{"compound": "AgPt4Y", "space_group": "F-43m, #216", "method": "PET-MAD-S 1.6 (machine-learned potential)", "remark": "without LO-TO splitting", "top zone-centre optical mode [1/cm]": 249}
{"compound": "HgTe5Zn4", "space_group": "R3m, #160", "system": "under an applied pressure of 2 GPa", "method": "GGA-PBEsol", "remark": "without LO-TO splitting", "top zone-centre optical mode [1/cm]": 205}
{"compound": "Ge3MoSiW", "space_group": "Cm, #8", "method": "GGA-PBEsol", "remark": "without LO-TO splitting", "top zone-centre optical mode [1/cm]": 349}
{"compound": "Cd2Pb2SSeTe2", "space_group": "Pm, #6", "method": "GGA-PBEsol", "remark": "without LO-TO splitting", "top zone-centre optical mode [1/cm]": 184}
{"compound": "AlFe2Zr2", "space_group": "Immm, #71", "system": "under uniaxial strain of +3% in the [100] direction, other dimensions fixed", "method": "HSE12", "remark": "without LO-TO splitting", "top zone-centre optical mode [1/cm]": 321}
{"compound": "Cu2MoTi3", "space_group": "P4/mmm, #123", "method": "PET-OMat-S (machine-learned potential)", "remark": "without LO-TO splitting", "top zone-centre optical mode [1/cm]": 271}
{"compound": "MgPb2SnTe4", "space_group": "R3m, #160", "system": "(11-20)-plane biaxial strain: +1%", "method": "GGA-PBEsol", "remark": "without LO-TO splitting", "top zone-centre optical mode [1/cm]": 197}
{"compound": "Br4VZn", "space_group": "C2/m, #12", "system": "lattice parameters set to VCdBr4 values", "method": "HSE06+D3(BJ)", "remark": "without LO-TO splitting", "top zone-centre optical mode [1/cm]": 237}
{"compound": "211 MAX phase AlCV2", "system": "(11-20)-plane biaxial strain: -0.5%", "method": "r²SCAN", "remark": "without LO-TO splitting", "top zone-centre optical mode [1/cm]": 709}
{"compound": "MnV3", "space_group": "P4/mmm, #123", "method": "LDA", "remark": "without LO-TO splitting", "top zone-centre optical mode [1/cm]": 343}
{"compound": "Mg2NiSc2", "space_group": "I4/mmm, #139", "system": "(001)-plane biaxial strain: -1%", "method": "HSE", "remark": "without LO-TO splitting", "top zone-centre optical mode [1/cm]": 272}
{"compound": "Au2CdS4Si", "space_group": "Pmn21, #31", "method": "r²SCAN", "remark": "without LO-TO splitting", "top zone-centre optical mode [1/cm]": 515}
{"compound": "Br3CaPZn2", "space_group": "Pm, #6", "method": "GGA-PBEsol", "remark": "without LO-TO splitting", "top zone-centre optical mode [1/cm]": 367}
{"compound": "BiHf2SbSc2", "space_group": "I4mm, #107", "method": "HSE", "remark": "without LO-TO splitting", "top zone-centre optical mode [1/cm]": 212}
{"compound": "Cr3Ge", "space_group": "Pm-3m, #221", "method": "LDA", "remark": "without LO-TO splitting", "top zone-centre optical mode [1/cm]": 303}
{"compound": "rhombohedral BaO3Ti", "experiment": "highest zone-centre phonon = 522 cm⁻¹ (single crystal, Raman scattering)", "method": "r²SCAN", "remark": "without LO-TO splitting", "top zone-centre optical mode [1/cm]": 543}